DFT results

Q: What does HSE06@PBE give for Ga3P2As(010) surface in Imm2 (5.8 Å thick film)?
A: The ionization energy is 5.49 eV.

Task: estimate the PBE0@PBE result for LiSrSb(010) surface in Pnma (9.5 Å thick film).
Answer: ionization energy 3.77 eV

Q: What does HSE06@PBE give for a (100) slab of hafnium oxide (HfO2) in P4_2/nmc (8.9 Å thick film)?
A: The ionization energy is 6.24 eV.

Q: What does LDA give for the (11-20) surface of MgZnO2 in R3m (4.9 Å film)?
A: The ionization energy is 5.88 eV.

Task: estimate the HSE06 result for AlBN2(11-20) surface in P3m1 (7.1 Å thick film).
Answer: ionization energy 5.74 eV

Q: What does PBE give for Sc2GaN3(10-10) surface in P-3m1 (5.4 Å thick film)?
A: The ionization energy is 5.22 eV.

Task: estimate the HSE06 result for a (001) slab of lithium hexafluorotitanate (Li2TiF6) in P4_2/mnm (18.1 Å thick film).
Answer: ionization energy 9.98 eV

Q: What does HSE06 give for a free-standing 2D crystal of alpha-tin selenide in Pnma (1 ML)?
A: The ionization energy is 4.61 eV.
Measurements on SnSe (orthorhombic (GeS-type, Pnma)) find an ionisation energy of 4.92 eV ((100) face, XPS secondary cut-off).